{"compound": "Sr2ZnO2Br2", "space_group": "I4/mmm", "method": "HSEsol", "theoretical minimum direct band gap [eV]": 4.71, "density [g/cc]": 5.28, "formation energy ΔEcp relative to the most competing phases [meV per atom]": 14}
{"compound": "hexagonal CsRbMoO4", "space_group": "P63mc", "method": "PBE", "theoretical minimum direct band gap [eV]": 4.28}
{"compound": "cubic TlAlO2", "space_group": "Fd-3m", "method": "HSE06", "theoretical minimum direct band gap [eV]": 3.71}
{"compound": "tetragonal SrAl2ThO6", "space_group": "I4/mmm", "method": "r²SCAN", "theoretical minimum direct band gap [eV]": 4.84}
{"compound": "BeClF", "space_group": "P41", "method": "r2SCANh", "theoretical minimum direct band gap [eV]": 8.05, "density [g/cc]": 2.00, "formation energy ΔEcp relative to the most competing phases [meV per atom]": 41}
{"compound": "rhombohedral FeO(OH)", "space_group": "R3m", "method": "r²SCAN", "theoretical minimum direct band gap [eV]": 1.51}
{"compound": "Be3P4O13", "space_group": "P41212", "method": "r²SCAN", "theoretical minimum direct band gap [eV]": 6.65}
{"compound": "orthorhombic YbCrTeO6", "space_group": "P21212", "method": "r2SCAN+U", "theoretical minimum direct band gap [eV]": 0.80}
{"compound": "K2SnO2", "space_group": "P212121", "method": "HSE06", "theoretical minimum direct band gap [eV]": 3.14, "theoretical electronic band gap Eg with SOC included [eV]": 3.14, "density [g/cc]": 3.42, "formation energy ΔEcp relative to the most competing phases [meV per atom]": -14}
{"compound": "rhombohedral LiLuSe2", "space_group": "R-3m", "method": "r²SCAN", "theoretical minimum direct band gap [eV]": 3.36}
{"compound": "cubic Cs2KLuCl6", "space_group": "Fm-3m", "method": "HSE06", "theoretical minimum direct band gap [eV]": 6.67}
{"compound": "hexagonal CsK2Cd3P3", "space_group": "P63/mcm", "method": "HSE06", "theoretical minimum direct band gap [eV]": 0.97}
{"compound": "monoclinic PdPS", "space_group": "P21/c", "experimental value": "PdPS (Pbcn): band gap = 1.45 eV, density = 5.23 g/cm³ (single crystal, from lattice constants, X-ray diffraction)", "method": "HSEsol", "theoretical minimum direct band gap [eV]": 1.69, "density [g/cc]": 5.51, "formation energy ΔEcp relative to the most competing phases [meV per atom]": 33}
{"compound": "monoclinic LiLuMo2O8", "space_group": "P2", "experimental value": "LiLuMo2O8 (scheelite-type, I41/a): band gap = 3.58 eV", "method": "r2SCANh", "theoretical minimum direct band gap [eV]": 4.01, "density [g/cc]": 5.85}
{"compound": "tetragonal SrMnCl4", "space_group": "I41/a", "method": "r2SCAN+U+rVV10", "theoretical minimum direct band gap [eV]": 5.09}
{"compound": "rhombohedral CoZrF6", "method": "r2SCAN+U", "theoretical minimum direct band gap [eV]": 4.08}
{"compound": "monoclinic NHCl4", "space_group": "P21/m", "method": "r2SCAN+D4", "theoretical minimum direct band gap [eV]": 2.86}
{"compound": "tetragonal K2US4", "space_group": "I4/mmm", "method": "HSE06", "theoretical minimum direct band gap [eV]": 1.31}
{"compound": "monoclinic CuFeO(AsO4)", "space_group": "C2/c", "method": "r²SCAN", "theoretical minimum direct band gap [eV]": 1.26}
{"compound": "orthorhombic ordered Ga2Se0.5S2.5", "space_group": "Pmm2", "method": "r2SCAN+rVV10", "theoretical minimum direct band gap [eV]": 1.25}
{"compound": "orthorhombic MnPt3O6", "space_group": "Cmmm", "method": "HSE06", "theoretical minimum direct band gap [eV]": 1.32}
{"compound": "Li4CuAlSe4", "space_group": "Pmmn", "method": "HSE06", "theoretical minimum direct band gap [eV]": 3.07}
{"compound": "monoclinic CuFe2O4", "space_group": "C2/c", "method": "r2SCAN+rVV10", "theoretical minimum direct band gap [eV]": 0.62}
{"compound": "orthorhombic Ta4O7Cl5", "space_group": "Pmmm", "method": "HSE06", "theoretical minimum direct band gap [eV]": 1.83}